First-principles data

formula, space group, case, functional, result, experiment
Fe2TeO6, P42/mnm, spins alternating (100) planes, GGA-PBEsol, largest local spin magnetic moment μ_spin 3.347 μB, "Fe2TeO6 (P42/mnm): ordered moment = 4.19 μB (for Fe, 4.2 K)"
Ba2MnSnO6, P-3m1, "+1% uniaxial strain along [0001], other dimensions held", GGA-PBE, largest local spin magnetic moment μ_spin 2.768 μB; strain energy per atom 0.866 meV atom⁻¹; uniaxial stress (tension positive) 2.039 GPa, -
La2Mn2O3Se2, I4/mmm, -2% uniaxial strain along [100], r²SCAN, largest local spin magnetic moment μ_spin 3.924 μB; strain energy per atom 3.113 meV atom⁻¹; uniaxial stress (tension positive) -2.804 GPa, "unstrained La2Mn2O3Se2 (tetragonal layered, I4/mmm): ordered moment = 4.5 μB (for Mn, neutron powder diffraction)"
V4Au2Sn2Si5, C2/m, -, GGA-PBE, largest local spin magnetic moment μ_spin 0.050 μB, -
Hf9Mo4Co, P63/mmc, -, GGA-PBE, largest local spin magnetic moment μ_spin 0.000 μB, -
ordered Ba0.5Sr0.5VO3, P-6m2, -, GGA-PBEsol, largest local spin magnetic moment μ_spin 0.217 μB, -
ordered Ge0.5Si0.5CrTe3, R3, "[1-100], [11-20] shear strain component = +2.25%", DFT-LDA, largest local spin magnetic moment μ_spin 3.164 μB, -
ordered MnSe0.5Te0.5, P2/m, -, GGA-PBE, largest local spin magnetic moment μ_spin 4.066 μB, -
Mn2PtPd, Pmmm, +1.2% axial strain in the [100] direction, GGA-PBEsol, largest local spin magnetic moment μ_spin 3.565 μB; strain energy per atom 1.146 meV atom⁻¹; uniaxial stress (tension positive) 2.287 GPa, "unstrained Mn2PtPd (alloy, P4/mmm): ordered moment = 4.09 μB (for Mn, 296 K, neutron powder diffraction)"
K2Fe2O3, I213, -, PBE+U, largest local spin magnetic moment μ_spin 3.650 μB, -
CaMn2Sb2, P-3m1, -, GGA-PBE, largest local spin magnetic moment μ_spin 3.826 μB, "ordered moment = 2.8 μB (trigonal CaAl2Si2-type, for Mn, neutron diffraction)"
perovskite RbMnF3, Pm-3m, -1.5% isotropic strain within the (001) plane, BLYP+U, largest local spin magnetic moment μ_spin 4.623 μB, -